DFT results

| formula | symmetry | method | shear modulus [GPa] | Young's modulus [GPa] | Poisson ratio | density [g/cm³] | hydrostatic bulk modulus [GPa] | universal anisotropy index | lab value |
|---|---|---|---|---|---|---|---|---|---|
| NiTe₂ (nickel ditelluride) | P6₃mc, hexagonal | r2SCAN+rVV10 | 14.8 | 40.3 | 0.36 | 7.44 | 44.4 | 4.9 | NiTe2 (P-3m1): bulk modulus 53.3 GPa (synchrotron powder XRD at room temperature); NiTe2 (melonite, P-3m1): density 7.575 g/cm³ (X-ray density) |
| EuSbO4 | P21/c | DFT (r2SCAN) | 66.6 | 174 | 0.31 | 7.25 | 150 | 1.1 | - |
| Ba₂PtAu₃ | Pmm2, orthorhombic | DFT (r2SCAN) | 17.9 | 48.7 | 0.36 | 10.6 | 52.3 | 0.80 | - |
| Ca₂Ni₃Ir | R3̄m, rhombohedral | DFT (r2SCAN) | 55.9 | 145 | 0.30 | 7.93 | 121 | 0.19 | - |
| BaIr₂In₂ | I4/mmm, tetragonal | DFT (r2SCAN) | 31.4 | 85.3 | 0.36 | 10.6 | 97.7 | 0.70 | - |
| YScMg₂Pd₄ | R3̄m, rhombohedral | DFT (r2SCAN) | 29.6 | 80.7 | 0.37 | 7.04 | 99.1 | 0.39 | - |
| YS₂ (yttrium disulfide) | P2₁/c, monoclinic | DFT (r2SCAN) | 47.6 | 120 | 0.26 | 4.19 | 84.2 | 0.26 | YS2 (phase not stated): density 4.35 g/cm³ (x-ray) |
| TiNbCrMn | F4̄3m, cubic | DFT (r2SCAN) | 68.4 | 179 | 0.31 | 7.19 | 156 | 0.37 | - |
| Mg₂RuH₄ | Cmcm, orthorhombic | DFT (r2SCAN) | 45.7 | 113 | 0.23 | 3.66 | 69.8 | 0.58 | - |
| Ca2ZrTiSi2O10 | P-1 | DFT (r2SCAN) | 71.5 | 180 | 0.26 | 3.73 | 119 | 0.97 | - |
| Mg6ZnGa | I4/mmm | DFT (r2SCAN) | 16.5 | 44.1 | 0.34 | 2.87 | 44.3 | 5.3 | - |
| CrZrSbO6 | P42nm | r2SCAN+U | 104 | 269 | 0.29 | 5.78 | 211 | 1.5 | - |
| BiAuOTe | P4/nmm, tetragonal | DFT (r2SCAN) | 33.2 | 87.3 | 0.31 | 10.8 | 77.3 | 0.22 | - |
| Ba₃Mn₂HfO₉ | P6₃/mmc, hexagonal | r2SCAN+U | 88.9 | 222 | 0.25 | 7.04 | 146 | 0.07 | - |
| BaZrWN₄ | P2₁/m, monoclinic | DFT (r2SCAN) | 19.8 | 54.7 | 0.38 | 6.51 | 70.5 | 25 | - |
| V₃IrPt₂ | Imma, orthorhombic | DFT (r2SCAN) | 145 | 361 | 0.25 | 14.5 | 237 | 0.86 | - |